Simulation summary

Task: estimate the PBE+D3(BJ) result for a 2D slab of W2Se3S in Cm (number of layers: 1).
Answer: average distance from each atom to its closest neighbor 2.473 angstrom, distance between the outermost atomic planes 3.425 angstrom, a-axis lattice constant 3.254 angstrom and lattice parameter b 5.631 angstrom

Q: What does GGA-PBEsol give for the (110) surface of CuAlTe2 in I-42d (8.5 Å film)?
A: The average distance from each atom to its closest neighbor is 2.537 angstrom, the slab thickness d between the centres of the outermost atoms is 7.154 angstrom and the smallest interatomic separation is 2.487 angstrom.

Q: What does WC give for E-phase TiNiSi?
A: The average DOS within approximately ±0.4 eV of the Fermi level is 0.561 states/eV per atom.

Q: What does GGA-PBEsol give for LaYTa2O8 in C2?
A: The average volume per atom is 12.8 Å3/atom.

Q: What does r²SCAN give for Ti substituting for Sc in LiScCoH5 in P4/nmm (1 in 4)?
A: The calculated E_gap (HOMO-LUMO) is 0.000 eV.

Task: estimate the GGA-PBEsol result for the (10-10) face of ZnTe in P63mc (7.4 Å slab).
Answer: calculated lowest direct band-gap energy E_dir 1.428 eV
Measurements on bulk ZnTe (F-43m) find a band gap of 2.26 eV (bulk).

Q: What does GGA-PBEsol give for a 2D slab of Pt6TeSe10S?
A: The calculated VBM–CBM gap is 1.22 eV.

Q: What does r2SCAN0 give for NaCl-type SrS?
A: The calculated VBM–CBM gap is 4.43 eV.
When it is measured, the band gap is 4.1 eV.

Task: estimate the r²SCAN result for neutral B at an interstitial site (B(i)) in HfZrCN in P4/mmm (supercell size: 32 atoms, reference: pure elements).
Answer: formation energy 4.75 eV

Task: estimate the PBE+D3(BJ) result for ScVAs2Br2 in Pm.
Answer: average volume per atom 22.8 Å3/atom

Q: What does GGA-PBEsol give for a Pd substitutional on Co (Pd(Co)) in fluorite-type CoSi2 in Fm-3m (1-in-8 replacement) (remark: doubtful: it includes the strain energy of another functional's geometry)?
A: The substitution energy is 0.70 eV.

Task: estimate the HSE06@PBE result for MgSiO3 in C2/m.
Answer: calculated largest E_g near the Fermi energy 6.514 eV and calculated E_gap (HOMO-LUMO) 6.514 eV
As measured, MgSiO3 (enstatite, Pbca) has a band gap of 8.8 eV (300 K, normal-incidence specular reflectance).

Task: estimate the r²SCAN result for a neutral Cr monovacancy (V(Cr)) in ZnCr2O4 in I41/amd (cell size N_atoms = 28).
Answer: total spin moment per cell 2 μB and largest single-site spin moment (m_max) 2.409 μB

Q: What does PBE+D3 give for a sheet of SbAsP2 in P1 (3 layers) (remark: doubtful)?
A: The work function Φ is 3.75 eV.

Q: What does PET-MAD-S 1.6 (machine-learned potential) give for the (001) surface of rock-salt HfN in Fm-3m (15.9 Å film)?
A: The γ_surf is 1.43 J m-2.

Task: estimate the GGA-PBEsol result for YTh3 in Pm-3m.
Answer: average volume per atom 30.5 Å3/atom

Task: estimate the MACE-MPA-0 (machine-learned potential) result for Re3MoSb2S4 in Pm.
Answer: average volume per atom 18.8 Å3/atom

Q: What does HSE give for the (001) face of monoclinic HfO2 (7.9 Å slab) (remark: doubtful: a label or description may not fit the structure that was computed)?
A: The E_vac − E_VBM is 8.29 eV.

Q: What does GGA-PBEsol give for the (110) face of Fe2CoNi in P4/mmm (6.8 Å slab) (remark: doubtful: it includes the strain energy of another functional's geometry)?
A: The γ_surf is 2.78 J m-2.

Task: estimate the GGA-PBEsol result for the (010) face of Hf3ZrCN in Amm2 (11.3 Å slab).
Answer: γ_surf 2.30 J m-2

Q: What does MACE-MPA-0 (machine-learned potential) give for KCNS in Pbcm?
A: The ΔE_f is -0.50 eV per atom.
Experiment gives it a formation enthalpy of -200.2 kJ/mol, or -0.5187 eV/atom (298 K).

Q: What does MACE-MPA-0+D3(BJ) (machine-learned potential) give for BiSbS3 in Cm?
A: The average volume per atom is 24.2 Å3/atom.

Task: estimate the r²SCAN result for a (110) film of BeSnP2 (about 10 Å thick (on the ordered crystal's own axes), with Sb for the outermost P).
Answer: EA 4.17 eV

Q: What does GGA-PBE give for the (001) surface of α-cristobalite SiO2 in P41212 (10.7 Å film)?
A: The EA is 4.40 eV.
Experiment gives SiO2 (amorphous) an electron affinity of 0.9 eV (300 K, approximate).

Task: estimate the GGA-PBEsol result for Mo2Re in Fmmm.
Answer: average volume per atom 15.1 Å3/atom

Q: What does MACE-MPA-0 (machine-learned potential) give for Ni2AuAlSb2 in R3m?
A: The compression modulus is 98 GPa.

Q: What does GGA-PBE give for the (010) surface of FeCo2Pt3 in C2/m (7.6 Å film)?
A: The average distance from each atom to its closest neighbor is 2.562 angstrom, the slab thickness d between the centres of the outermost atoms is 5.700 angstrom and the smallest interatomic separation is 2.519 angstrom.

Task: estimate the GGA-PBEsol result for Mn2ZnAl in P4/mmm.
Answer: lowest zone-centre optic mode frequency (negative when imaginary) 177.2 cm-1

Task: estimate the rSCAN result for the (0001) face of dhcp Al in P63/mmc (11.6 Å slab).
Answer: average DOS within approximately ±0.2 eV of the Fermi level 0.460 states/eV per atom

Q: What does MACE-MPA-0 (machine-learned potential) give for the (110) face of FeCoPd2 in Pmmm (4.4 Å slab)?
A: The γ_surf is 1.54 J m-2.

Q: What does rev-vdW-DF2 give for a sheet of GeBi2SeTe3 in R3m (1 layer) (remark: doubtful)?
A: The work function Φ is 5.03 eV.

Q: What does GGA-PBE give for a 2D slab of Al4Ga2Te3Se3?
A: The calculated VBM–CBM gap is 1.66 eV.